Calculated properties

crystal  symmetry  system  method  remark  result  experiment
Cu4CrTe3Se  Cm  -  HSE06 hybrid DFT  -  magnetic moment 0.25 μ_B/atom  -
α-Li₃N  -  -1% biaxial strain in the (0001) plane  DFT (PBEsol)  -  static relative permittivity 10.8  unstrained Li3N (P6/mmm): static permittivity = 10.5 (in the basal plane, infrared reflectivity)
tetragonal Pt₄W  I4/m, no. 87  -  SevenNet-l3i5 (machine-learned potential)  without LO-TO splitting  maximum zone-center phonon frequency (no LO-TO splitting) 170 1/cm  -
hexagonal PdSe₂Sn₆  P6̄2m, no. 189  -  PET-OMat-S (machine-learned potential)  -  lowest ω_opt(Γ) (< 0 if imaginary) -70.45 1/cm  -
orthorhombic InSb  Pmna, no. 53  -3% uniaxial strain along [001]  DFT (PBEsol)  doubtful  E(ε) − E(0) 7.177 meV per atom  -
Ge2SnTe4  C2/m  -0.8% biaxial strain in the (001) plane  r2SCAN meta-GGA  -  a 15.83 angstrom; b lattice parameter 4.074 angstrom; lattice constant c 7.295 angstrom; crystal density 6.094 g/cm^3; ⟨d_NN⟩ 2.898 angstrom; shortest Te–neighbor distance in the first coordination shell 2.819 angstrom  -
rhombohedral AsI₆Li₂Tl  R3̄, no. 148  -  MACE-MPA-0 (machine-learned potential)  -  formation energy from the elements -0.83 eV atom⁻¹  -
SrRhIrGe2  I-4m2  -  vdW-DF-cx  -  lowest ω_opt(Γ) (< 0 if imaginary) 127.4 1/cm  -
tetragonal As₂Si₂TaV  P4mm, no. 99  -  r2SCAN-L  doubtful: it includes the strain energy of another functional's geometry  formation energy from the elements -0.41 eV atom⁻¹  -
β-PbO  Pbcm  -1.6% uniaxial strain along [001]  r2SCAN+D3(BJ)  doubtful  m_h* (harmonic average over directions) 2.398 m_0  -
monoclinic Al₆CoNiPt₂  Pm, no. 6  +4.5% biaxial strain in the (001) plane, other dimensions held  r2SCAN-L  -  electronic density of states near the Fermi level (within about 0.2 eV) 0.342 states/eV per atom  -
C6H2Cl2O4  P21/c  -  HSE06+D3  -  calculated bandgap 2.05 eV  -
FePt3Pd12  P4/mmm  -  EAM (force field)  -  C44 84.81 GPa; Poisson's ratio (Hill) 0.375; longitudinal wave speed c_L in a polycrystal 4.669 km s⁻¹; aggregate shear-wave velocity V_S 2.090 km s⁻¹; θ_D from the mean sound velocity 288.0 K  -
LiNi5  P-62m  -  DFT-LDA  -  calculated bandgap 0.00 eV  -
rhombohedral Mg₇S₂Te₅  R3m, no. 160  -  MACE-MPA-0 (machine-learned potential)  without LO-TO splitting  maximum zone-center phonon frequency (no LO-TO splitting) 356 1/cm  -
orthorhombic CuO₃Si  Pmma, no. 51  -2.4% biaxial strain in the (001) plane, other dimensions held  r2SCAN+rVV10  not the ground state  magnetic moment 0.20 μ_B/atom  -
trigonal BaN₂NbO₈  P3̄m1, no. 164  -  DFT (PBEsol)  -  formation energy from the elements -1.16 eV atom⁻¹  -
TiZr2S5Se  Cm  -  r2SCAN+rVV10  -  optical transition energy (median) 3.189 eV  -
trigonal C₃N₃Nb₅Ti  P3m1, no. 156  -  r2SCAN meta-GGA  -  crystal density 7.388 g/cm^3; ⟨d_NN⟩ 2.222 angstrom; a 3.000 angstrom; lattice constant c 17.03 angstrom; average distance from the Ti site to its 6 nearest neighbors 2.220 angstrom  -
InSnTe  R-3m  -  r2SCAN+D3(BJ)  -  volume per atom 36.0 A^3/atom  -
monoclinic Cu₂GeHgS₄  C2, no. 5  -  CAM-B3LYP  -  calculated bandgap 3.90 eV  Cu2GeHgS4 (high-temperature orthorhombic, Pmn21): band gap = 1.6 eV
B19 AuTi  -  +1.5% uniaxial strain along [010]  PET-OMat-S (machine-learned potential)  -  volume per atom 17.2 A^3/atom  unstrained AuTi (Pm-3m): volume = 17.23 Å³/atom (diffraction)
trigonal CdSe₄Te₂Zn₅  P31m, no. 157  -1.6% biaxial strain in the (0001) plane  HSE06 hybrid DFT  -  calculated minimum direct band gap 1.900 eV; E(ε) − E(0) 5.101 meV per atom; average of the two in-plane principal stresses (tension taken as positive) -1.870 GPa  -
orthorhombic CoCuMg₂N₂  Pmmm, no. 47  -  BLYP  -  electronic density of states near the Fermi level (within about 0.4 eV) 0.398 states/eV per atom; largest local magnetic moment (spin contribution) 0.967 μ_B  -
Zn3SeTe2  C222  -0.75% biaxial strain in the (001) plane  HSE06 hybrid DFT  -  longest center-to-vertex distance in the Zn coordination polyhedron 2.680 angstrom; relative change in the (001) interplanar spacing 0.599 %  -
tetragonal Au₉Cu₂Mn  P4/mmm, no. 123  -  OFR2  doubtful: it includes the strain energy of another functional's geometry  formation energy from the elements -0.03 eV atom⁻¹  -
orthorhombic Ir₄ScTi₂V₂Y  C222, no. 21  -1.5% biaxial strain in the (001) plane  DFT (PBEsol)  -  electronic density of states near the Fermi level (within about 0.2 eV) 0.707 states/eV per atom; E(ε) − E(0) 6.222 meV per atom; average of the two in-plane principal stresses (tension taken as positive) -3.845 GPa  -
orthorhombic MoO₃Sr  -  +0.8% biaxial strain in the (001) plane  HSE03  -  volume per atom 12.5 A^3/atom  -
monoclinic AsGa₄In₃N₆  Cm, no. 8  -  DFT (PBEsol)  -  electronic density of states near the Fermi level (within about 0.4 eV) 0.058 states/eV per atom  -
V2Co3Pd  C2  -  PET-OMat-S (machine-learned potential)  -  shear modulus (VRH average) 56.76 GPa; Young's modulus E in the Hill approximation 154.0 GPa; Poisson's ratio (Hill) 0.356; longitudinal wave speed c_L in a polycrystal 5.401 km s⁻¹; aggregate shear-wave velocity V_S 2.551 km s⁻¹; θ_D from the mean sound velocity 371.1 K  -
tetragonal AsCs₂Mg₄Na₂Sb₃  I4mm, no. 107  -  DFT (PBEsol)  -  volume per atom 32.1 A^3/atom  -
α-tetrathiafulvalene (C₆H₄S₄)  -  +0.5% biaxial strain in the (001) plane  HSE06+D3(BJ)  -  calculated minimum direct band gap 2.217 eV; m_h* (harmonic average over directions) 2.025 m_0  -